First-principles data

## scandium gallium aluminum nitride (ScGa2Al3N6) (space group P3m1, No. 156)
PBEsol results
cell volume per atom: 11.4 Å³ per atom

## intermetallic TiCu (space group P-6m2, No. 187)
LDA results
cell volume per atom: 13.2 Å³ per atom
expt.: TiCu (P4/mmm): volume = 14.08 Å³/atom (diffraction)

## NiPtGeSi (space group Pmn2_1, No. 31)
SevenNet-0 (machine-learned potential) results
cell volume per atom: 14.5 Å³ per atom

## sodium indium rhenium oxide (NaInRe2O8) (space group I-4, No. 82)
r2SCAN results
cell volume per atom: 15.8 Å³ per atom

## Ba4HfO6 (space group R-3c), +0.5% biaxial strain in the (0001) plane
PBE results
cell volume per atom: 18.7 Å³ per atom

## Mg3GeZn2O6 (space group P1, No. 1)
MACE-MPA-0 (machine-learned potential) results
cell volume per atom: 12.7 Å³ per atom

## Ta2V3CN4 (space group I4/mmm)
PBEsol results
cell volume per atom: 9.5 Å³ per atom

## SnFCl (space group P4/nmm)
PET-OMat-S (machine-learned potential) results
cell volume per atom: 20.3 Å³ per atom
expt.: SnFCl (Pnma): volume = 22.59 Å³/atom (diffraction)

## hcp In (space group P63/mmc)
PBE results
cell volume per atom: 28.1 Å³ per atom
expt.: In (I4/mmm): volume = 26.14 Å³/atom (diffraction)

## SnSi3Ge4 (space group P-43m, No. 215)
r²SCAN+rVV10 results
cell volume per atom: 22.9 Å³ per atom

## Na6S5O (space group P3, No. 143), uniaxially strained by +2% along [1-100]
MACE-MPA-0 (machine-learned potential) results
cell volume per atom: 22.8 Å³ per atom

## BiAsSb6Se12 (space group Pm, No. 6), (001) biaxial strain, ε = +0.5%
PET-OMAD-S+D3(BJ) (machine-learned potential) results
cell volume per atom: 24.7 Å³ per atom